1. hexagonal lead titanium oxide PbTiO<sub>3</sub> (P6<sub>3</sub>mc): r²SCANh average volume per atom 12.9 A^3/atom [observed: PbTiO3 (P4mm): volume 12.62 Å³/atom (298 K, diffraction)]
2. Ca3Ga2Si3O12 (Ia-3d): DFT-r2SCAN net magnetic moment μ 0.00 μ_B/atom
3. orthorhombic cesium sodium indium arsenide Cs<sub>2</sub>NaInAs<sub>2</sub> (Ibam), temperature: 300: Boltzmann equation in r²SCAN+rVV10 average κ<sub>lat</sub> (r2SCAN+vdW, 300 K) 1.35 W/(m K), lowest principal lattice thermal conductivity at 300 K from the phonon Boltzmann equation with r2SCAN force constants 0.75 W/(m K), lattice thermal conductivity anisotropy ratio κ<sub>max</sub>/κ<sub>min</sub> at 300 K (BTE, r2SCAN) 2.55, mean fractional phonon linewidth at T = 300 K from r²SCAN Boltzmann transport calculations 1.93 %, r2SCAN BTE coherent share of κ<sub>lat</sub> at 300 K 5.56 %
4. hexagonal indium oxide InO (P6<sub>3</sub>/mmc), (11-20) slab: DFT-r2SCAN E<sub>surf</sub> 0.74 J/m2
5. hexagonal Hf<sub>5</sub>Ge<sub>3</sub>B (P6<sub>3</sub>/mcm): DFT-r2SCAN G 103 GPa, Young's modulus E 250 GPa
6. rhombohedral CoZn<sub>3</sub> intermetallic (R3): DFT-r2SCAN calculated density 8.18 g/cm³, energy relative to the most stable decomposition products 51 meV per atom, atomization energy per atom 2.30 eV atom⁻¹, D(E<sub>F</sub>) 0.47 per eV per atom
7. monoclinic ZrNF (P2<sub>1</sub>/c): DFT-r2SCAN G 66 GPa, Young's modulus E 173 GPa
8. tetragonal HfTaSi<sub>2</sub>AsSe (P4mm): DFT-PBEsol formation enthalpy -0.79 eV atom⁻¹
9. MgVO3 (Pnma): r²SCAN+U G 115 GPa, Young's modulus E 290 GPa
10. Co4Ni8Ga (C2/m): DFT-r2SCAN formation enthalpy -0.06 eV atom⁻¹
11. triclinic Cs<sub>2</sub>Sn<sub>5</sub>Si<sub>3</sub>B<sub>16</sub>N<sub>16</sub>F<sub>24</sub> (P1): DFT-HSE06 electronic dielectric constant 2.42, frequency of the softest optical mode at the Brillouin-zone center 2 cm^-1, maximum zone-center phonon frequency with LO-TO splitting 1548 cm^-1
12. triclinic KW<sub>2</sub>SbO<sub>8</sub> (P-1): DFT-r2SCAN calculated density 5.91 g/cm³, energy relative to the most stable decomposition products 35 meV per atom, atomization energy per atom 5.64 eV atom⁻¹
13. orthorhombic manganese aluminum silicide Mn<sub>3</sub>Al<sub>2</sub>Si<sub>4</sub> (Cmcm), double counting: fixed, bands: r2scan, kelvin: 600: r²SCAN+DMFT at 600 K with a fixed double counting, paramagnetic, with an assumed rate for phonons (remark: with mostly assumed scattering) DMFT resistivity at 600 K 222 μΩ·cm
14. hexagonal scandium tantalum nitride ScTaN<sub>2</sub> (P6<sub>3</sub>/mmc): G₀W₀@r²SCAN G0W0 electron lifetime at 2 eV 14.0 fs, G0W0 electron inelastic scattering length at 2 eV 5.6 nm, G0W0 electron inelastic scattering length at 5 eV 1.1 nm, inelastic lifetime τ of 2 eV holes in the G0W0 approximation 17.6 fs, inelastic scattering length of holes at 2 eV in the G0W0 approximation 7.9 nm
15. monoclinic Tl<sub>2</sub>Sb<sub>2</sub>O(PO<sub>4</sub>)<sub>2</sub> (P2<sub>1</sub>/c): DFT-r2SCAN calculated density 5.24 g/cm³, energy relative to the most stable decomposition products 18 meV per atom, atomization energy per atom 4.59 eV atom⁻¹
16. orthorhombic CuBS<sub>2</sub> (Pna2<sub>1</sub>): a fit to the RPA's screening (on r²SCAN's bands) inverse screening length 1.38 Å⁻¹
17. orthorhombic SrCuO<sub>2</sub>: r²SCAN+U with independent particles and r²SCAN+U's gap IPA optical dielectric constant 5.24, absorption coefficient at 589 nm 33.75 per μm
18. hexagonal yttrium silicide Y<sub>5</sub>Si<sub>3</sub> (P6<sub>3</sub>/mcm): phonons alone in r²SCAN, at 300 K conduction-electron mean free path at 300 K calculated with r2SCAN plus any correction for spin-orbit interaction 3.4 nm, phonon-limited electrical resistivity at 300 K 132.13 μΩ·cm [observed: resistivity 102 μΩ cm (293 K)]
19. triclinic Sr<sub>3</sub>Zr<sub>2</sub>Ti(BO<sub>3</sub>)<sub>6</sub> (P-1): DFT-r2SCAN average volume per atom 11.9 A^3/atom
20. Mg3Ag (Pm-3m), (221) surface: DFT-PBEsol vacuum work function 3.69 eV
21. monoclinic copper titanium fluoride CuTiF<sub>6</sub> (P2<sub>1</sub>/c): r²SCAN+U+rVV10 highest magnetic moment on any atom 0.78 μB, magnetic polarization J 0.00 T, energy by which FM order is favored over the best competing order -36.4 meV per magnetic atom
22. AlSiS3 (P-31m): MPB, on r²SCAN+rVV10 with the gap of HSE06 shortest wavelength with anomalous dispersion in a waveguide 628 nm
23. A-type Nd<sub>2</sub>O<sub>3</sub>: DFT-r2SCAN (remark: 4f moments left out) net magnetic moment μ 0.00 μ_B/atom
24. tetragonal CoNiBe<sub>2</sub> intermetallic (P4/mmm): phonons alone in r²SCAN, at 300 K mean free path of conduction electrons at 300 K with the r2SCAN meta-GGA 19.6 nm